Simulation summary

HSE06 run on ordered KTa₀.₇₅Nb₀.₂₅O₃ (space group Im3̄m) finished: lattice parameter along the a axis = 7.972 Å, mass density = 6.451 g/cm³, average nearest-neighbor distance ⟨d_NN⟩ = 2.157 Å, minimum first-shell distance around O = 1.990 Å, longest O–X distance (X = first-shell neighbor) = 1.996 Å
MGGAC run on calcite-type GaBO₃ (space group R3̄c), at the lattice parameters of IrBO₃ finished: calculated minimum vertical band gap = 4.569 eV
HSEsol run on ordered OsSbTe₀.₅S₀.₅ (space group P1̄) finished: calculated minimum vertical band gap = 1.477 eV
optB88-vdW run on BaPb3 (space group R-3m), -1.6% biaxial strain in the (0001) plane finished: calculated bandgap = 0.00 eV; vs experiment: unstrained BaPb3 (R-3m): band gap = 0 eV (a metal, no gap)
MACE-MPA-0 (machine-learned potential) run on B₂O₃-I, uniaxial strain ∥ [0001]: +3% finished: volume = 10.5 Å³/atom; vs experiment: unstrained B2O3 (P3121): volume = 9.05 Å³/atom (diffraction)
PET-OMat-S (machine-learned potential) run on Sc4Sb3Se (space group Pmm2) finished: volume = 25.0 Å³/atom
PBEsol run on intermetallic Zr₃Ti₃GaBi₂ (space group P6̄2m), (0001)-plane biaxial strain: +2.4%, cell clamped out of plane finished: average DOS within approximately ±0.2 eV of the Fermi level = 0.444 states/eV per atom, strain-induced change in total energy = 17.90 meV per atom, ⟨σ_∥⟩ (tension positive) = 5.761 GPa
v2-sregTM run on K₂N₂Cl (space group C2/m), uniaxial strain ∥ [100]: +2.25% finished: average DOS within approximately ±0.2 eV of the Fermi level = 0.538 states/eV per atom
r2SCAN+SOC run on intermetallic Ag₁₃In₃ (space group Amm2), uniaxial strain ∥ [100]: +1% finished: calculated bandgap = 0.00 eV
HSE06 run on intermetallic Mg₃Lu₄Al (space group P4/mmm) finished: average DOS within approximately ±0.2 eV of the Fermi level = 0.561 states/eV per atom
PET-OMat-S (machine-learned potential) run on intermetallic Ba₂PdHg₃Ga₄ (space group P4̄m2) (remark: without LO-TO splitting) finished: highest phonon wavenumber at q = 0 (without LO–TO splitting) = 164 cm-1
mBEEF run on CsGeO₆Cl (space group P312), ε = +1.6% along [112̄0], all other strain components zero (remark: doubtful) finished: harmonic average of the effective mass of holes over crystal directions = 7.013 m_0
HSE06 run on tantalum platinum germanide (TaPtGe) (space group Pnma) finished: calculated bandgap = 0.00 eV
mTASK run on CSe₂ (space group Pnma) (remark: doubtful) finished: m_e* = 1.50 m_0
PBEsol run on intermetallic Co₃Ni (space group P6₃/mmc) finished: average DOS within approximately ±0.2 eV of the Fermi level = 0.677 states/eV per atom, spin polarization near the Fermi level = -53.36 %, maximum atom-resolved spin moment = 1.615 Bohr magnetons
SevenNet-l3i5 (machine-learned potential) run on rubidium lithium bismuth chloride (RbLi₂BiCl₆) (space group R3̄) finished: G_Hill = 6.43 GPa, isotropic Young's modulus in the Voigt–Reuss–Hill (VRH) scheme = 16.70 GPa, C11 = 28.70 GPa, C12 = 10.80 GPa, C13 = 7.58 GPa, C33 = 19.00 GPa
PBEsol run on intermetallic MnGa₄ (space group Im3̄m), under biaxial strain of +2% in the (110) plane (remark: not the ground state) finished: average DOS within approximately ±0.2 eV of the Fermi level = 0.444 states/eV per atom, spin polarization near the Fermi level = 47.33 %, maximum atom-resolved spin moment = 0.632 Bohr magnetons, E_MAE (easy axis > 0) = 0.002 meV per atom, MAE density (easy axis if positive) = 0.020 MJ/m³, orbital magnetic moment μ_L of the most magnetic species = -0.008 Bohr magnetons; vs experiment: MnGa4 (Im-3m): ordered moment = 0.8 μB (for Mn, at 1.5 K, by neutron powder diffraction, on a polycrystal)
PET-OMat-S (machine-learned potential) run on Sc2InTe (space group P63/mmc) finished: volume = 25.7 Å³/atom
r2SCAN+rVV10 run on intermetallic Fe₂Ni₉Pb (space group P4/mmm) finished: net magnetic moment μ = 0.96 μB/atom
vdW-DF2 run on BiPOS₂ (space group P4/nmm), P = 2 GPa finished: volume = 19.9 Å³/atom
r2SCAN-L run on scandium silicide (ScSi) (space group Pnma) finished: E_form = -0.80 eV per atom
r2SCAN run on intermetallic NbAu₂ (space group P6/mmm) finished: volume = 17.2 Å³/atom; vs experiment: volume = 16.69 Å³/atom (diffraction)
MACE-MPA-0 (machine-learned potential) run on CaGe4O9 (space group C2), +1% biaxial strain in the (010) plane finished: strain-induced change in total energy = 1.634 meV per atom, ⟨σ_∥⟩ (tension positive) = 2.061 GPa
PBEsol run on MgBeSnPbP4 (space group Aem2) finished: volume = 22.6 Å³/atom
PBEsol run on ordered LiMg₀.₅Cd₀.₅As (space group P4̄m2) (remark: doubtful) finished: direction-averaged optical dielectric constant = 10.61, polarization-averaged long-wavelength refractive index = 3.257
GW (G0W0@r2SCAN) run on C₂Cl₁₆Si₆ (space group P1̄) finished: calculated bandgap = 7.58 eV
PBEsol run on manganese germanide (Mn₂Ge) (space group P6₃/mmc), without spin polarization finished: lattice parameter along the a axis = 4.115 Å, lattice parameter c = 4.708 Å, mass density = 8.777 g/cm³, average nearest-neighbor distance ⟨d_NN⟩ = 2.354 Å
r2SCAN run on Ti2Ni4ZnAl (space group P-3m1), -3.6% uniaxial strain along [1-100] finished: volume = 12.8 Å³/atom
r2SCAN run on intermetallic Hf₆TiMnPd₄ (space group I4mm), +3% shear deformation between [110] and [001] (remark: not the ground state; doubtful) finished: net magnetic moment μ = 0.18 μB/atom
SevenNet-l3i5 (machine-learned potential) run on niobium chromium aluminum carbide (NbCr₃Al₂C₂) (space group P3m1) finished: C44 = 68.58 GPa, ν_H = 0.328, polycrystalline longitudinal sound velocity = 6.687 km s⁻¹, shear sound speed (polycrystalline) = 3.384 km s⁻¹, elastic-constant Debye temperature T_D = 490.9 K
r2SCAN run on Co2FeSi (space group Fm-3m) finished: net magnetic moment μ = 1.50 μB/atom; vs experiment: saturation moment per atom = 1.5 μB (L2_1 Heusler)
SevenNet-l3i5+D3(BJ) (machine-learned potential) run on InAl₅NAs₅ (space group Pmm2) (remark: without LO-TO splitting) finished: highest phonon wavenumber at q = 0 (without LO–TO splitting) = 428 cm-1